Calculations on W2Co3PtNi2 (Pmm2) with DFT-PBEsol yield a bulk modulus of 293 GPa.
Calculations on CCl2F3I (Cmce) (+1.2% uniaxial strain along [001]) with r²SCAN+D3(BJ)-ATM yield a calculated band-gap energy of 2.45 eV.
Calculations on Fe2Co2Si (R-3m) with DFT (LDA) yield a local orbital moment on the most magnetic species of 0.043 μ_B, a Voigt-Reuss-Hill Poisson ratio ν_VRH of 0.305, a longitudinal wave velocity of the polycrystalline aggregate of 6.884 km s⁻¹, an aggregate shear-wave velocity VS of 3.645 km s⁻¹ and a Debye temperature ΘD from the average sound velocity of 557.9 K.
Calculations on Sn2GeTe6 (R-3) with optPBE-vdW yield a formation energy of -0.07 eV/atom.
Calculations on trüstedtite (Ni3Se4) with SevenNet-0 (machine-learned potential) yield an arithmetic mean of the Voigt and Reuss shear moduli of 15.18 GPa, a Young's modulus (Voigt–Reuss–Hill average) of 43.34 GPa, a c11 of 114.1 GPa, a c12 of 93.17 GPa, a c44 of 19.48 GPa and a Voigt-Reuss-Hill Poisson ratio ν_VRH of 0.428.
With DFT (r2SCAN), we obtain for GdFeO3-type LaTiO3 an electronic DOS in a window of about ±0.4 eV centered on the Fermi energy of 0.481 states/eV per atom.
Calculations on Ba3Sn5 (Cmcm) (+1% biaxial strain in the (001) plane) with DFT (r2SCAN) yield a cell length a of 11.22 angstrom, a b-axis length of 9.219 angstrom, a length of lattice vector c of 11.17 angstrom, a density ρ of 5.783 g/cc, a mean nearest-neighbour distance of 3.220 angstrom and a shortest Ba–X distance (X in the first shell) of 3.501 angstrom. When Ba3Sn5 (Cmcm) is measured, a = 10.995, b = 8.987, c = 11.176 Å (diffraction, on the paper's own axes).
Calculations on BaCaGeS4 (P21/m) with hybrid DFT (HSE06) yield a calculated band-gap energy of 3.50 eV.
Calculations on ZrV2S4 (Cm) with OFR2 yield a total magnetic moment per atom of 0.00 Bohr magnetons per atom.
Calculations on Zr3Ge (Pm-3n) (on the lattice of Nb3Ge) with optB88-vdW yield an electronic DOS in a window of about ±0.2 eV centered on the Fermi energy of 1.203 states/eV per atom.
With optB88-vdW, we obtain for ZrMn6GaSi5 (P-6m2) an electronic DOS in a window of about ±0.4 eV centered on the Fermi energy of 0.751 states/eV per atom, a spin polarization P close to the Fermi level of 27.89 % and a maximum local spin moment of 1.743 μ_B.
Calculations on Mn2Cr3AlS8 (R-3m) with DFT-PBEsol yield a maximum local spin moment of 3.897 μ_B.